Computed values

La$_{3}$In$_{2}$Ga (P$\bar{3}$m1, #164) (-0.8% biaxial strain in the (11-20) plane) was studied in MACE-MPA-0 (machine-learned potential), where its average volume per atom equals 29.3 Å³/atom.
Within PBEsol, LaAu3As2 (C2/m) is found to have an average volume per atom of 20.8 Å³/atom.
Within LDA, D024 HfPd$_{3}$ is found to have an average volume per atom of 15.1 Å³/atom. In experiments on it, the volume is 15.57 Å³/atom (diffraction).
VNi$_{4}$Si$_{5}$ (P3m1, #156) was studied in PBEsol, where its average volume per atom equals 12.9 Å³/atom.
Within r2SCAN, Ga$_{4}$GeSb$_{2}$Te (Fmm2, #42) (Fmm2 order) is found to have an average volume per atom of 27.7 Å³/atom.
Within r2SCAN+D3(BJ), Au6Al (R-3) is found to have an average volume per atom of 17.0 Å³/atom.
Within PBE+U, Ca$_{3}$Co$_{2}$O$_{6}$ (R$\bar{3}$c, #167) is found to have an average volume per atom of 11.4 Å³/atom.
Ca$_{2}$AuO$_{2}$I (R$\bar{3}$m, #166) (+1.5% biaxial strain in the (10-10) plane) was studied in LDA, where its average volume per atom equals 20.3 Å³/atom.
PdPt$_{2}$NiGe$_{2}$ (P3m1, #156) was studied in N12, where its average volume per atom equals 14.5 Å³/atom.
W$_{3}$CoNi$_{4}$ (P4/mmm, #123) was studied in PBEsol, where its average volume per atom equals 12.4 Å³/atom.
Within SevenNet-0 (machine-learned potential), LiF$_{2}$H (R$\bar{3}$m, #166) is found to have an average volume per atom of 8.9 Å³/atom.
Within PET-MAD-S 1.6+D3(BJ) (machine-learned potential), rock-salt KBr (Fm-3m) (+3% uniaxial strain along [111]) is found to have an average volume per atom of 35.4 Å³/atom. When unstrained KBr (Fm-3m) is measured, the volume is 35.94 Å³/atom (diffraction).
VNi$_{3}$AlGa (P4mm, #99) was studied in PET-OMat-S (machine-learned potential), where its average volume per atom equals 12.1 Å³/atom.
CO$_{2}$ (P4$_{2}$/mnm, #136) was studied in rVV10, where its average volume per atom equals 13.6 Å³/atom. Experiment gives CO2 (Pa-3) a volume of 14.82 Å³/atom (150 K, diffraction).
Within PBEsol, In$_{2}$AlAsSb$_{2}$ (F222, #22) is found to have an average volume per atom of 24.0 Å³/atom.
Within SOGGA, Hf$_{4}$Ti$_{2}$SiGe$_{3}$ (Amm2, #38) (+1.2% uniaxial strain along [100]) is found to have an average volume per atom of 17.3 Å³/atom.
SnPt$_{3}$Te$_{8}$ (P2/m, #10) (-1.5% biaxial strain in the (010) plane) was studied in PBEsol (remark: doubtful: it relaxed to a cell whose proportions differ from the given one's by over 8%), where its average volume per atom equals 25.2 Å³/atom.
Sc3CAs (Cmcm) was studied in PBEsol, where its average volume per atom equals 16.8 Å³/atom.
Within rev-vdW-DF2, VTe2 (R3m) (at 1.5 GPa) is found to have an average volume per atom of 24.0 Å³/atom. Measurements on VTe2 (C2/m) at ambient pressure find a volume of 24.47 Å³/atom (diffraction).
Within PBEsol, In2Te (Cm) is found to have an average volume per atom of 29.5 Å³/atom.
Within PBEsol, TiGeO$_{4}$ (I$\bar{4}$m2, #119) is found to have an average volume per atom of 11.1 Å³/atom.
Within rev-vdW-DF2, TaSn$_{2}$PtS$_{8}$ (P2/m, #10) is found to have an average volume per atom of 21.3 Å³/atom.
Hf$_{2}$Ti$_{2}$MoIr$_{3}$ (I$\bar{4}$m2, #119) (+0.5% biaxial strain in the (001) plane) was studied in PBEsol, where its average volume per atom equals 16.0 Å³/atom.
Within vdW-DF3-opt2, L10 AuCu (P4/mmm) is found to have an average volume per atom of 14.5 Å³/atom. Experimentally, AuCu (P4/mmm) has a volume of 14.39 Å³/atom (diffraction).